{"formula": "fluorite-type CoSi2", "case": "-1% biaxial strain in the (111) plane", "experiment": "unstrained CoSi2 (Fm-3m): volume 12.87 Å³/atom (diffraction)", "xc": "DFT-PBEsol", "volume [Å³ per atom]": 12}
{"formula": "Fe2CoPt2Cu3", "sg": "Pmm2", "xc": "DFT-PBEsol", "net magnetic moment [μB per atom]": 1.1}
{"formula": "PbGeSeS3", "sg": "P1, #1", "case": "on the lattice of SnGeSeS3", "xc": "DFT-PBEsol", "mean distance to the nearest neighbour [Å]": 2.295, "mean distance from the Pb site to its 4 nearest neighbours [Å]": 2.553}
{"formula": "ZnHgTe2", "sg": "P3m1, #156", "case": "+1.5% biaxial strain in the (0001) plane, other dimensions held", "xc": "DFT-PBE", "mean distance to the nearest neighbour [Å]": 2.759, "shortest distance from Te to its first shell of neighbours [Å]": 2.699, "longest distance from Te to its first shell of neighbours [Å]": 2.877}
{"formula": "BiCu2Br", "sg": "P-6m2, #187", "xc": "PET-OMat-S (machine-learned potential)", "volume [Å³ per atom]": 21}
{"formula": "SnPbSrBaO6", "sg": "I-4, #82", "xc": "DFT-PBE", "formation energy [eV per atom]": -1.9}
{"formula": "Bi4GaIn3", "sg": "Pmm2, #25", "xc": "DFT-PBEsol", "density of states within about 0.2 eV of the Fermi level [states/eV per atom]": 0.275}
{"formula": "Zn5Cu4Ni", "sg": "P4/mmm, #123", "case": "+1.6% biaxial strain in the (001) plane", "xc": "DFT-PBE", "density of states within about 0.2 eV of the Fermi level [states/eV per atom]": 0.340, "mean in-plane stress, positive in tension [GPa]": 0.544}
{"formula": "V2Te3", "sg": "P-31c, #163", "xc": "DFT-r2SCAN", "remark": "doubtful: it includes the strain energy of another functional's geometry", "formation energy [eV per atom]": -0.5}
{"formula": "Sc3InN4", "sg": "R-3m", "case": "+2.4% uniaxial strain along [1-100]", "xc": "DFT-PBEsol", "calculated band gap [eV]": 0.6}
{"formula": "anti-CdCl2-type Cs2O", "sg": "R-3m", "experiment": "volume 33.10 Å³/atom (diffraction)", "xc": "DFT (LDA)", "volume [Å³ per atom]": 31}
{"formula": "GaInS3", "sg": "P63/mmc, #194", "experiment": "GaInS3 (P61): band gap 2.73 eV (imaging spectroscopic ellipsometry)", "xc": "HSE06+D3(BJ)", "calculated smallest direct gap [eV]": 0.686}
{"formula": "cubic PdSe2", "case": "-2.4% uniaxial strain along [001]", "xc": "rev-vdW-DF2", "density of states within about 0.4 eV of the Fermi level [states/eV per atom]": 0.559, "energy relative to the unstrained cell [meV/atom]": 1.880, "uniaxial stress, positive in tension [GPa]": -1.443}
{"formula": "Hf2Na2O5", "sg": "P4/mmm, #123", "xc": "DFT-PBEsol", "calculated smallest direct gap [eV]": 2.483}
{"formula": "HfCu2MgTe4", "sg": "I-4, #82", "xc": "DFT-PBE", "mean electron effective mass [electron masses]": 0.52}
{"formula": "calcite-type ZnCO3", "case": "-3.6% uniaxial strain along [0001], other dimensions held", "xc": "PET-MAD-S 1.6 (machine-learned potential)", "energy relative to the unstrained cell [meV/atom]": 6.161, "uniaxial stress, positive in tension [GPa]": -6.061}
{"formula": "Al2BaB2O7", "sg": "R32, #155", "experiment": "optical gap 6.19 eV", "xc": "DFT (LDA)", "calculated smallest direct gap [eV]": 4.600}
{"formula": "purple plague (Al2Au)", "xc": "rev-vdW-DF2", "density of states within about 0.2 eV of the Fermi level [states/eV per atom]": 0.307, "mean Fermi velocity [10⁵ m/s]": 10.89}
{"formula": "AgZnPt2", "sg": "P4/mmm, #123", "case": "-3% biaxial strain in the (001) plane, other dimensions held", "xc": "DFT-PBE", "density of states within about 0.2 eV of the Fermi level [states/eV per atom]": 0.509, "energy relative to the unstrained cell [meV/atom]": 36.32, "mean in-plane stress, positive in tension [GPa]": -13.06}
{"formula": "SnSi2Ge3", "sg": "C222, #21", "xc": "DFT-PBEsol", "calculated smallest direct gap [eV]": 0.289}
{"formula": "V3TaO8", "sg": "Amm2, #38", "case": "+1% uniaxial strain along [010]", "xc": "HSEsol", "net magnetic moment [μB per atom]": 0.3}
{"formula": "ZnTe", "sg": "Cmcm, #63", "xc": "DFT-PBEsol", "remark": "doubtful", "density of states within about 0.4 eV of the Fermi level [states/eV per atom]": 0.287}
{"formula": "PtCoSi2", "sg": "P21, #4", "case": "+0.75% biaxial strain in the (010) plane", "xc": "DFT-PBEsol", "volume [Å³ per atom]": 13}
{"formula": "TiSiC2", "sg": "P3m1, #156", "xc": "PW91", "calculated smallest direct gap [eV]": 0.957}